tetragonal Cs2RbYH5F (I4mm) by an estimate of Ce³⁺'s light (r²SCAN+U ΔSCF and a learned potential's force constants) -> estimated Ce³⁺ Stokes shift 0.27 eV, estimated FWHM of each of the two Ce³⁺ emission bands at 300 K 322 meV
LaAlBr6 (C2/c) by an estimate of Ce³⁺'s light (r²SCAN+U ΔSCF and a learned potential's force constants) -> estimated Ce³⁺ Stokes shift 0.11 eV, estimated FWHM of each of the two Ce³⁺ emission bands at 300 K 128 meV
SrLuMgGa2Se6F (P312) by an estimate of Ce³⁺'s light (r²SCAN+U ΔSCF and a learned potential's force constants) -> estimated Ce³⁺ Stokes shift 0.27 eV, estimated FWHM of each of the two Ce³⁺ emission bands at 300 K 201 meV
orthorhombic NaLaSiO4 (Pnma) by an estimate of Ce³⁺'s light (PBEsol ΔSCF and a learned potential's force constants) -> estimated Ce³⁺ Stokes shift 0.34 eV, estimated FWHM of each of the two Ce³⁺ emission bands at 300 K 247 meV
La9Gd3OCl34 (Pm) by an estimate of Ce³⁺'s light (r²SCAN+U ΔSCF and a learned potential's force constants) -> estimated Ce³⁺ Stokes shift 0.10 eV, estimated FWHM of each of the two Ce³⁺ emission bands at 300 K 124 meV
trigonal SrLu2Ga2OS6 (P312) by an estimate of Ce³⁺'s light (r²SCAN+U ΔSCF and a learned potential's force constants) (remark: in a strongly distorted host) -> estimated Ce³⁺ Stokes shift 0.38 eV, estimated FWHM of each of the two Ce³⁺ emission bands at 300 K 243 meV
BaLaSiO3N (P212121) by an estimate of Ce³⁺'s light (r²SCAN+U ΔSCF and a learned potential's force constants) -> estimated Ce³⁺ Stokes shift 0.42 eV, estimated FWHM of each of the two Ce³⁺ emission bands at 300 K 260 meV
rhombohedral Sr3La(BO3)3 (R-3) by an estimate of Ce³⁺'s light (r²SCAN+U ΔSCF and a learned potential's force constants) -> estimated Ce³⁺ Stokes shift 0.39 eV, estimated FWHM of each of the two Ce³⁺ emission bands at 300 K 280 meV
tetragonal LaMgAlSiN4 (I-4) by an estimate of Ce³⁺'s light (PBEsol ΔSCF and a learned potential's force constants) -> estimated Ce³⁺ Stokes shift 0.14 eV, estimated FWHM of each of the two Ce³⁺ emission bands at 300 K 154 meV
monoclinic Li4CaMg2Si2N6 (C2/m) by an estimate of Ce³⁺'s light (PBEsol ΔSCF and a learned potential's force constants) -> estimated Ce³⁺ Stokes shift 0.30 eV, estimated FWHM of each of the two Ce³⁺ emission bands at 300 K 234 meV
tetragonal Cs2Ba2Ca3H8S2 (I4/mmm) by an estimate of Ce³⁺'s light (PBEsol ΔSCF and a learned potential's force constants) -> estimated Ce³⁺ Stokes shift 0.71 eV, estimated FWHM of each of the two Ce³⁺ emission bands at 300 K 404 meV
monoclinic Rb4Sr2ZrNbO7N (Pc), site: Sr1 by an estimate of Ce³⁺'s light (PBEsol ΔSCF and a learned potential's force constants) -> estimated Ce³⁺ Stokes shift 0.31 eV, estimated FWHM of each of the two Ce³⁺ emission bands at 300 K 231 meV
Li4Ca3Si2N6 (P-1) by an estimate of Ce³⁺'s light (r²SCAN+U ΔSCF and a learned potential's force constants) -> estimated Ce³⁺ Stokes shift 0.26 eV, estimated FWHM of each of the two Ce³⁺ emission bands at 300 K 221 meV
monoclinic Li4Sr2YAlSiN6 (Cm) by an estimate of Ce³⁺'s light (r²SCAN+U ΔSCF and a learned potential's force constants) -> estimated Ce³⁺ Stokes shift 0.42 eV, estimated FWHM of each of the two Ce³⁺ emission bands at 300 K 265 meV
Sr2Ca(BO3)2 (C2/m) by an estimate of Ce³⁺'s light (r²SCAN+U ΔSCF and a learned potential's force constants) -> estimated Ce³⁺ Stokes shift 0.56 eV, estimated FWHM of each of the two Ce³⁺ emission bands at 300 K 323 meV
delta-Gd2Si2O7 (Pnma) by an estimate of Ce³⁺'s light (r²SCAN+U ΔSCF and a learned potential's force constants) -> estimated Ce³⁺ Stokes shift 0.33 eV, estimated FWHM of each of the two Ce³⁺ emission bands at 300 K 236 meV